* NbLiO₃ (No. 12), under biaxial strain of +2% in the (001) plane, other dimensions fixed: GGA-PBE average nearest-neighbour interatomic distance 1.968 Å, shortest O–X distance (X in the first shell) 1.952 Å, longest O bond length in the first coordination shell 2.129 Å
* B₄NPAs₂ (No. 25), at 1.5 GPa: PBE+D3(BJ) volume per atom 14.0 Å³ per atom
* SnMgO₃ (No. 155): MACE-MPA-0+D3(BJ) (machine-learned potential) (remark: without LO-TO splitting) highest phonon wavenumber at q = 0 (without LO–TO splitting) 656 cm⁻¹
* Al₁₀CuPt₄ (No. 139): LDA (remark: doubtful: it includes the strain energy of another functional's geometry) heat of formation -0.72 eV per atom
* ScNaO₂ (No. 141), at 3 GPa: HSE06 theoretical bandgap 5.33 eV
* ZrCoCe₂O₆ (No. 225): r²SCAN (remark: doubtful: it includes the strain energy of another functional's geometry) heat of formation -2.92 eV per atom
* ReMo₂S₃Se₃, atomically thin sheet: MS2 mean density of states in a window of roughly ±0.2 eV centred on EF 0.406 states/eV per atom
* ordered ZnS₀.₅Se₀.₅ (No. 115): optB88-vdW energy relative to the P63mc phase -5.70 meV/atom
* tetragonal CaSi₂: r²SCAN volume per atom 20.5 Å³ per atom [expt.: CaSi2 (P-3m1): volume = 22.25 Å³/atom (diffraction)]
* RuLaBa₂O₆ (No. 2), +2% uniaxial deformation along [100]: LAK magnetic moment per atom 0.30 μB per atom
* ScInSi2O7 (C2): GGA-PBE reciprocal of the direction-averaged inverse hole effective mass 2.463 mₑ
* Cs₂Rb₂PCl (No. 166): GGA-PBEsol (remark: doubtful: it includes the strain energy of another functional's geometry) heat of formation -0.75 eV per atom
* beta-Hg₃K₂Ge₂S₈, +1.5% uniaxial deformation along [100]: GGA-PBEsol longest S bond length in the first coordination shell 2.437 Å, average strain perpendicular to the loading direction -0.566 %
* ordered Si₁.₅Ge₀.₅C (No. 8), at 3 GPa: SevenNet-l3i5 (machine-learned potential) volume per atom 13.1 Å³ per atom
* SnPtMgLi (No. 216): GGA-PBE lowest zone-center optical phonon frequency (negative if imaginary) 115.4 cm⁻¹
* ordered YIn₀.₅Ga₀.₅O₃ (No. 187), +2% uniaxial deformation along [11̄00]: WC theoretical bandgap 2.25 eV
* BN (No. 187), under biaxial strain of -2.4% in the (0001) plane, other dimensions fixed: HSE06@PBE theoretical minimum vertical band gap 6.041 eV [expt.: BN (hexagonal (layered), P63/mmc): smallest direct gap = 6.42 eV (film, 300 K, photocurrent excitation spectroscopy)]
* ordered Na₀.₅Li₀.₅S (No. 156): PBE+D3 theoretical bandgap 1.04 eV
* cassiterite (SnO₂): GGA-PBE lowest zone-center optical phonon frequency (negative if imaginary) 94.14 cm⁻¹
* ordered Ga₀.₅Al₀.₅P₀.₇₅As₀.₂₅ (No. 6), +3.6% uniaxial deformation along [100]: PBE0@PBE theoretical minimum vertical band gap 2.740 eV
* ordered RbIn₀.₅Ga₀.₅Se₂ (No. 121): LDA volume per atom 27.4 Å³ per atom
* WSeTe (No. 164), biaxially strained by +1% in the (0001) plane: rev-vdW-DF2 volume per atom 23.3 Å³ per atom
* NbZrPb₂O₆ (No. 99): GGA-PBEsol mean density of states in a window of roughly ±0.2 eV centred on EF 0.306 states/eV per atom
* CdGeN2 (P3m1), +3% biaxial strain in the (10-10) plane, other dimensions held: LDA DOS at EF 0.137 states/eV per atom, total energy per atom referenced to zero strain 24.27 meV/atom, average in-plane stress (σxx + σyy)/2 (tensile > 0) 8.980 GPa
* Pb2SeTe (R-3m): AM05 theoretical bandgap 0.54 eV [expt.: PbSe0.5Te0.5 (alloy, Fm-3m): band gap = 0.3 eV (300 K, optical gap)]
* MoVS₄, atomically thin sheet: GGA-PBEsol mean density of states in a window of roughly ±0.2 eV centred on EF 0.401 states/eV per atom, spin polarisation near the Fermi level 15.06 %, highest spin magnetic moment among all atomic sites 0.555 μ_B
* InAlHgS₂Se₂ (No. 5): PBE+D4 theoretical bandgap 1.28 eV
* silver subfluoride (Ag2F) (P-3m1): GGA-PBE (remark: without LO-TO splitting) highest phonon wavenumber at q = 0 (without LO–TO splitting) 232 cm⁻¹
* ScGaCu₂O₄ (No. 164), in the unit cell of Cu₂GaAlO₄: GGA-PBEsol (remark: without LO-TO splitting) highest phonon wavenumber at q = 0 (without LO–TO splitting) 836 cm⁻¹
* Ag4Cu3Al (Pmm2), +3% biaxial strain in the (100) plane: CHGNet 0.3.0 (machine-learned potential) total energy per atom referenced to zero strain 9.964 meV/atom, average in-plane stress (σxx + σyy)/2 (tensile > 0) 3.457 GPa
* Sn₂Si₅Ge₇ (No. 44), Imm2 ordered phase, 29% dissimilar pairs: B3LYP (remark: doubtful: the step to a band edge, which was taken from another method's bands, may not hold here) theoretical bandgap 1.11 eV
* Ag3ClBr2 (P-3m1): GGA-PBE electron effective mass 0.21 mₑ